Calculated properties

Within r2SCAN meta-GGA, NaBa4Y2B8O18IBr2 (space group P4_2nm, #102) is found to have a net magnetic moment of 0.00 μB per atom.
Within GGA-PBEsol, Ba2LaAs2Cl (space group P-3m1) is found to have a formation energy of -1.65 eV per atom.
Mg2AgB3 (space group R-3m, #166) was studied in r2SCAN meta-GGA, where its bulk modulus equals 119 GPa.
Sr4V3O10 (space group I4/mmm, #139) was studied in r2SCAN meta-GGA, where its formation energy equals -3.04 eV per atom.
Within GGA-PBEsol, ScTiRu2 (space group Fm-3m, #225) is found to have a net magnetic moment of 0.00 μB per atom.
Within r2SCAN meta-GGA, Sn4As3Se (space group R-3m, #166) is found to have a volume of 24.4 Å³ per atom.
Within r2SCAN meta-GGA, Zr2Te (space group Pnma, #62) is found to have a volume of 23.0 Å³ per atom.
Within r2SCAN+rVV10, LiY4Mg3 (space group Pmmm, #47) is found to have a formation energy of -0.05 eV per atom.
Ti4GeB4N (space group R3m, #160) was studied in r2SCAN meta-GGA, where its density equals 5.22 g/cm³, its energy above competing phases equals 32 meV/atom, its cohesive energy equals 6.38 eV/atom and its states at Fermi level equals 0.28 per eV per atom.
Within r2SCAN meta-GGA, V2CAs MAX phase is found to have a root-mean-square Fermi velocity of 3.51 10⁵ m/s.
BaY4Ga2Te4 (space group P6_3/mmc, #194) was studied in r2SCAN meta-GGA, where its bulk modulus equals 59 GPa.
Within r2SCAN meta-GGA, Sr3Pb2Ti6SnO18 (space group Cm) is found to have a shear modulus of 40 GPa and a Young's modulus of 100 GPa.
Ag2RhIrS4 (space group P-3m1) was studied in HSE06 hybrid DFT, where its theoretical least direct gap equals 2.07 eV, its density equals 6.80 g/cm³ and its energy above competing phases equals 1 meV/atom.
Nb2SiTe4 (space group C2/c, #15) (without spin polarization) was studied in r2SCAN+rVV10, where its bulk modulus equals 40 GPa.
Ti2InC MAX phase (spin-orbit: if heavy) was studied in phonons alone in r2SCAN, at 300 K, where its phonon-limited resistivity at 300 K in r2SCAN, with any correction for spin-orbit coupling equals 11.88 μΩ cm and its mean free path of electrons at 300 K in r2SCAN, with any correction for spin-orbit coupling equals 18.3 nm.
Within r2SCAN+U, delafossite YCuO2 (space group R-3m) (temperature: 300) is found to have a share of the heat-carrying phonons' scattering that is by four-phonon collisions at 300 K by the Boltzmann equation in r2SCAN+U of 13.1 % and a free path beyond which half of the heat is carried at 300 K by the Boltzmann equation in r2SCAN+U of 132.3 nm.
Cu6HfTaTe7I (space group Cm) was studied in derived from AMSET without the carriers' screening of phonons (r2SCAN's bands fitted to HSE06's, with spin-orbit coupling), and from the phonons' Boltzmann equation (r2SCAN+rVV10), where its peak figure of merit with electrons at 300 K for the calculated lattice equals 0.21.
Ba5Nb2O9 (space group I4/mmm) (spin-orbit: if heavy) was studied in r2SCAN meta-GGA, where its phonon-limited resistivity at 300 K along the best direction equals 19.14 μΩ cm, its ratio of the highest to the lowest resistivity by direction equals 385.03, its phonon-limited resistivity at 77 K by Ziman's formula in r2SCAN, with any correction for spin-orbit coupling equals 2.43 μΩ cm, its rise of the phonon-limited resistivity with temperature at 300 K in r2SCAN, with any correction for spin-orbit coupling equals 0.453 % per K, its Drude lifetime of the electrons at 300 K in r2SCAN, with any correction for spin-orbit coupling equals 22.1 fs and its plasma energy in r2SCAN, with any correction for spin-orbit coupling equals 2.78 eV.
K4Cu3O2(BO3) (space group Pnma, #62) was studied in r2SCAN+U, where its bulk modulus equals 32 GPa.
Ca2LaInTe4 (space group I4/mmm, #139) was studied in r2SCAN meta-GGA, where its density equals 5.08 g/cm³, its energy above competing phases equals 75 meV/atom and its cohesive energy equals 4.00 eV/atom.
Hg2SeS (space group Cmmm) was studied in r2SCAN meta-GGA, where its density equals 7.25 g/cm³, its energy above competing phases equals 47 meV/atom and its states at Fermi level equals 0.00 per eV per atom.
Ac2Ge2O7 (space group P21/c) (temperature: 300) was studied in r2SCAN meta-GGA, where its share of the heat-carrying phonons' scattering that is by four-phonon collisions at 300 K by the Boltzmann equation in r2SCAN equals 6.6 % and its free path beyond which half of the heat is carried at 300 K by the Boltzmann equation in r2SCAN equals 23.2 nm.
Measurements on CuFeO2 (R-3m) find an ordered moment of 4.4 μB (delafosite, for Fe) and a saturation moment per atom of 1.25 μB (delafossite, rhombohedral, powder, in a saturating field, 8 K, pulsed-field magnetization). Within r2SCAN+U+rVV10, delafossite CuFeO2 is found to have a largest atomic moment of 4.00 μB, a magnetisation of 0.00 T and a lead of parallel spins over the best other order of -11 meV per magnetic atom.
Y2BiO2 (space group I4/mmm, #139) was studied in r2SCAN+rVV10, where its formation energy equals -2.99 eV per atom.